{"formula": "stishovite (SiO₂)", "sg": "P4₂/mnm", "case": "uniaxially strained by +4.5% along [110]", "xc": "DFT (PBEsol)", "average volume per atom [Å³ per atom]": 8.2, "experimental value": "unstrained SiO2 (P42/mnm): volume = 7.77 Å³/atom (diffraction)"}
{"formula": "YGdN₂", "sg": "P6̄m2", "xc": "DFT (PBEsol)", "average volume per atom [Å³ per atom]": 17.1}
{"formula": "BiBr₃", "sg": "P2₁/c", "xc": "PBE+D3(BJ)", "average volume per atom [Å³ per atom]": 35.7, "experimental value": "volume = 33.01 Å³/atom (diffraction)"}
{"formula": "GeBi₂Te₄", "sg": "I4̄m2", "xc": "DFT (PBEsol)", "average volume per atom [Å³ per atom]": 32.3, "experimental value": "GeBi2Te4 (R-3m): volume = 29.61 Å³/atom (diffraction)"}
{"formula": "ZnGe4S5", "sg": "I4/mmm", "case": "at 2 GPa", "xc": "PET-OMat-S (machine-learned potential)", "average volume per atom [Å³ per atom]": 19.0}
{"formula": "GeZrO4", "sg": "Cmmm", "case": "-1% uniaxial strain along [010]", "xc": "PET-MAD-S 1.6 (machine-learned potential)", "average volume per atom [Å³ per atom]": 11.0, "experimental value": "unstrained GeZrO4 (I41/a): volume = 10.41 Å³/atom (diffraction)"}
{"formula": "Hf₂TaBa₃O₉", "sg": "P4/mmm", "xc": "DFT (PBE)", "average volume per atom [Å³ per atom]": 14.6}
{"formula": "VHf", "sg": "P6̄m2", "xc": "DFT (PBE)", "average volume per atom [Å³ per atom]": 18.7}
{"formula": "Ge4SSe3", "sg": "Pm", "xc": "r²SCAN+rVV10", "average volume per atom [Å³ per atom]": 23.1}
{"formula": "Cs₂FBr", "sg": "P4/mmm", "xc": "DFT (PBE)", "average volume per atom [Å³ per atom]": 33.5}
{"formula": "AlGaLu₂O₆", "sg": "Cm", "xc": "vdW-DF-cx", "average volume per atom [Å³ per atom]": 11.7}
{"formula": "WTeMo₂O₁₂", "sg": "Cm", "xc": "DFT (PBEsol)", "average volume per atom [Å³ per atom]": 13.8}